Computed values

formula, symmetry, case, method, remark, result, measured
Ga7MoSi8O28, P1, -, r2SCAN, -, theoretical band gap 1.66 eV, -
Mn23B6, Fm-3m, -, r2SCAN, -, formation energy -0.15 eV per atom, -
PN9S, P21/c, -, r²SCAN+rVV10, -, G 6 GPa; E-modulus 14 GPa, -
Bi2SnTe4, R-3m, -, r²SCAN+rVV10, -, formation energy -0.28 eV per atom, "formation enthalpy -170.5 kJ/mol (298 K, EMF)"
B-phase VO2, -, share: 15, HSE06 with 15% exact exchange, -, HSE06 band gap with 15% exact exchange 0.00 eV, "band gap 0.6 eV (give or take 0.1, in a phase that strain holds, at an unstated temperature, by infrared spectroscopy and ellipsometry, on a twinned crystal)"
chalcopyrite CuGaTe2, I-42d, "(110) surface, against: TiO2", "band alignment (HSE06, as a correction to r²SCAN+rVV10)", -, "CBO with respect to rutile TiO2 (HSE06, lowest-energy surface) 1.19 eV; HSE06 valence band offset Ev(rutile TiO2) − Ev(material) -3.18 eV; limiting carrier injection barrier from rutile TiO2 (HSE06) -3.18 eV", -
ZnScMo3O8, Cc, -, r²SCAN+U, -, G 49 GPa; E-modulus 132 GPa, -
ZnAlSbTe, R3m, -, r²SCAN+rVV10, -, density 4.94 g/cc; energy relative to the most stable decomposition products 9 meV/atom; cohesive energy Ec 3.04 eV per atom, -
BaSrNdSbO6, F-43m, -, r2SCAN, -, density 6.24 g/cc; energy relative to the most stable decomposition products 48 meV/atom, -
InAlO3, P63/mmc, hydrogen interstitial, "the study of a defect (r²SCAN, against HSE06's band edges)", -, defect formation energy at mid-gap under the most favorable growth conditions 0.67 eV, -
TiNb5C5, C2/m, -, r2SCAN, -, volume 11.9 Å3/atom, -
Bi4SiSe7, P-3m1, -, HSE06, -, theoretical band gap 0.59 eV, -
Fe8Ni(62-1) slab, C2/m, -, r2SCAN, -, electron work function 3.80 eV, -
Li2Ti2Sb2O, I4/mmm, -, r2SCAN, -, elongation of the Wulff polyhedron 1; degree of flatness of the equilibrium particle shape 2.77; fractional area of the dominant set of symmetry-equivalent faces on the Wulff polyhedron 56 %; surface energy weighted by Wulff facet area fractions 0.549 J/m2; energy of formation of a 5 nm nanocrystal -1.201 eV per atom; sphericity (Wulff construction) 0.77, -
VFeB, P-62m, -, r2SCAN, -, ΔE for the lowest-energy site swap of two unlike atoms 1.42 eV, -
ThRhIn, P-62m, -, r2SCAN, -, density 11.02 g/cc; energy relative to the most stable decomposition products -41 meV/atom; cohesive energy Ec 5.45 eV per atom; D(EF) 0.69 per eV per atom, -
Hf12ZrN7, R-3, -, PBEsol, -, formation energy -1.33 eV per atom, -
Sr12MgCo5Si12O42, P1, -, r²SCAN+U, the magnetic order is undecided, magnetization M 0.04 μB per atom, -
Lu5Pt3, P63/mcm, -, r2SCAN, -, volume 22.1 Å3/atom, -
β-LiGaO2(010) slab, -, "atoms: as cut, against: ZnO", "HSE06, as a correction to r²SCAN", -, ionization energy I from DFT-HSE06 7.24 eV; E_vac − EC (HSE06) 2.15 eV, -
Mg2CdZn2Se5, I-4m2, -, r²SCAN+rVV10, -, formation energy -1.04 eV per atom, -
BaMn3O6, Pnma, -, "r²SCAN, with faces that a learned potential relaxed and DFT didn't", -, 5 nm particle formation energy from slabs optimized with a machine learning potential rather than DFT -2.225 eV per atom, -
ErFe2Si2, I4/mmm, -, r2SCAN, -, density 7.28 g/cc; energy relative to the most stable decomposition products -49 meV/atom; D(EF) 0.28 per eV per atom, -
NaSrSb(111) slab, Pnma, -, r2SCAN, -, γ_surf 0.57 J/m2, -
K2Cu2HfSe4(31-1) slab, C2/m, -, r2SCAN, -, γ_surf 0.39 J/m2, -
MgFe6Ge6, P6/mmm, -, r2SCAN, -, formation energy -0.06 eV per atom, -
LiPdPt6, Fm-3m, -, r2SCAN, -, magnetization M 0.00 μB per atom, -
Zr2AlSi2(010) slab, Immm, -, r2SCAN, -, electron work function 4.34 eV, -
ScPtGe, Pnma, -, r2SCAN, -, density 9.97 g/cc; energy relative to the most stable decomposition products -90 meV/atom; cohesive energy Ec 5.68 eV per atom; D(EF) 0.37 per eV per atom, -
FeSbSe, P21/c, -, r2SCAN, -, formation energy -0.14 eV per atom, -
YMnIr(110) slab, Imma, -, r2SCAN, -, γ_surf 1.71 J/m2, -
Ag4Cd3Sn, Pmma, -, r2SCAN, -, density 9.47 g/cc; energy relative to the most stable decomposition products 50 meV/atom; cohesive energy Ec 2.25 eV per atom; D(EF) 0.28 per eV per atom, -